DFT results

We ran r2SCAN on In at the Sn position in Sr-La-Sn compound SrLa$_2$Sn$_2$ (P4/mbm) (1 of 12 replaced) and found that its substitution energy is 0.80 eV.

We ran BEEF-vdW on S at the O position (3-fold site) in LuBiO$_4$ (lutetium bismuth oxide) (C2/c) (1 of 16 replaced) (remark: doubtful: it includes the strain energy of another functional's geometry) and found that its substitution energy is 2.90 eV.

When Hg at the In position in barium indate (P4/mmm) (1 of 8 replaced) is calculated with mBJ, the total magnetic moment per cell is 1 μB and the maximum spin magnetic moment on a single atom is 0.176 μB.

When NaLi$_5$Te$_2$F$_2$ (I4/mmm) is calculated with HSE06 (remark: doubtful), the electron effective mass is 0.45 m_0.

We ran vdW-DF2 on Ga at the Sn position in Sr-Ca-Pd-Sn compound SrCaPd$_4$Sn$_2$ (P$\bar{6}$m2) (1 of 8 replaced) and found that its electronic density of states near the Fermi level (within about 0.4 eV) is 0.501 states/eV per atom.

We ran optB88-vdW on NaCaP (F-43m) and found that its calculated direct band gap is 2.078 eV.

When a (110)-oriented surface of La-Sc-Zn compound La$_3$ScZn$_4$ (P4/mmm) (d$_{slab}$ = 12.3 Å) is calculated with HSE03, the electronic density of states near the Fermi level (within about 0.2 eV) is 0.825 states/eV per atom.

When the Co-Pd-Ni compound Co$_2$PdNi$_5$ (Pbam) is calculated with PBEsol, the electronic density of states near the Fermi level (within about 0.4 eV) is 1.367 states/eV per atom, the spin polarisation of the electronic states near the Fermi level is -73.52 % and the maximum spin magnetic moment on a single atom is 1.767 μB.

We ran HSE06 on a (10$\bar{1}$0)-oriented surface of La-Pd-Cu-Al compound La$_3$Pd$_2$CuAl$_3$ (P$\bar{6}$2m) (d$_{slab}$ = 18.8 Å) and found that its calculated band gap E$_g$ is 0.00 eV.

When Pd at the Cu position in ZrCuGe$_2$ (zirconium copper germanide) (P4/nmm) (1 of 8 replaced) is calculated with HSE06, the substitution energy is -0.54 eV.

When a (11$\bar{2}$0)-oriented surface of Co-Pt-Cu compound Co$_4$Pt$_2$Cu (R$\bar{3}$m) (d$_{slab}$ = 5.2 Å) is calculated with r2SCAN, the magnetization M is 1.21 μB per atom.

We ran r2SCAN on Sb substituting for Ge in Zr5SnGe2 (Fmmm) (1 in 8) and found that its substitution energy is 0.32 eV.

We ran PBEsol on a (110)-oriented surface of Zr-Ag-Al compound ZrAgAl (Cmcm) (d$_{slab}$ = 9.1 Å) and found that its workfunction is 3.38 eV.

We ran PBEsol on a neutral Co-on-Fe antisite defect in Mn-Fe-Co compound Mn$_2$Fe$_2$Co (I4/mmm) (vs. pure elements, 25 atoms/cell) (remark: doubtful: the cells may be in different spin or electronic states, so their differences needn't come from the stated change) and found that its defect formation energy is 0.17 eV.

When a (10-10) film of Ti-Cr compound TiCr$_2$ (ca. 8 Å thick, outermost chromium exchanged for iron) is calculated with LDA (remark: doubtful), the workfunction is 3.97 eV.

When Cd at the Sc position in scandium monotelluride (P6$_3$/mmc) (1 of 16 replaced) is calculated with HSE06, the electronic density of states near the Fermi level (within about 0.4 eV) is 0.486 states/eV per atom.

When a neutral missing Au atom (next to 4 Au, 3 Cu and 5 Pd) in Pd-Au-Cu compound Pd$_3$Au$_4$Cu (C2/m) (vs. pure elements, 32 atoms/cell) is calculated with r2SCAN, the defect formation energy is 1.30 eV.

When Cl at the O position (site 2 of 3) in BaNbP$_2$O$_8$ (C2/m) (1 of 24 replaced) is calculated with r2SCAN, the substitution energy is 3.88 eV.

When B at the C position in Ge$_3$SiC (C2/m) (1 of 6 replaced) is calculated with PBEsol, the substitution energy is -1.47 eV.

When AgAu$_3$Sb$_4$Te$_4$ (Cm) is calculated with PET-OMat-S (machine-learned potential) (remark: doubtful: it relaxed to a cell whose proportions differ from the given one's by over 8%), the v$_t$ (polycrystal) is 1.342 km/s and the Debye temperature from elastic constants is 144.4 K.

When a neutral missing Zn atom in a sheet of YZnPS (32 atoms/cell) is calculated with r²SCAN+D3(BJ) (remark: doubtful), the workfunction is 6.77 eV.

We ran GAM on the (11-20) surface of ScTiSnN (P63mc) (7.9 Å film) (remark: doubtful: it includes the strain energy of another functional's geometry) and found that its surface formation energy is 1.53 J m-2.

When Br at the Te position (site 3 of 6) in CdZn$_3$STe$_3$ (Pm) (1 of 12 replaced) is calculated with BEEF-vdW (remark: doubtful: it includes the strain energy of another functional's geometry), the substitution energy is 0.29 eV.

When Cs at the Rb position in RbNaMg$_2$P$_2$ (rubidium sodium magnesium phosphide) (P4mm) (1 of 8 replaced) is calculated with HSE06 (remark: doubtful: it includes the strain energy of another functional's geometry), the substitution energy is 0.09 eV.

When a (11$\bar{2}$0)-oriented surface of CsFeGaF$_6$ (cesium iron gallium fluoride) (P312) (d$_{slab}$ = 5.4 Å) is calculated with HSE06, the calculated band gap E$_g$ is 3.69 eV.

We ran HSE03 on PdNiSn4 (P21/c) and found that its calculated band gap E$_g$ is 0.00 eV.

We ran r2SCAN on a neutral Ti vacancy in TiRu4Al3 (I4/mmm) (32-atom cell) and found that its electronic density of states near the Fermi level (within about 0.4 eV) is 0.813 states/eV per atom.

We ran HSE12 on S substituting for O (site 3 of 3) in NaPb2O6I (P21/c) (1 in 24) and found that its calculated largest spacing between adjacent energy levels near the Fermi level is 3.928 eV and its calculated ε(lowest unoccupied) − ε(highest occupied) is 3.928 eV.

When C at the O position (site 1 of 2) in trirutile-type magnesium tantalate (1 of 24 replaced) is calculated with r2SCAN, the calculated largest spacing between adjacent energy levels near the Fermi level is 0.884 eV and the calculated ε(lowest unoccupied) − ε(highest occupied) is 0.884 eV. In experiments on undoped MgTa2O6 (P42/mnm), the band gap is 4.28 eV (absorption edge in optical transmission).

We ran HSE03 on the Sc-Rh-Ga compound ScRhGa$_5$ (P4/mmm) and found that its electronic density of states near the Fermi level (within about 0.4 eV) is 0.256 states/eV per atom.

We ran r2SCAN on Ge substituting for P in H2MnP2O7 (C2/c) (1 in 8) (remark: doubtful) and found that its substitution energy is 2.71 eV.

When InGaNSb (100) (Pmn2$_1$) (d$_{slab}$ = 7.6 Å) is calculated with LDA, the CBM depth below vacuum is 4.30 eV.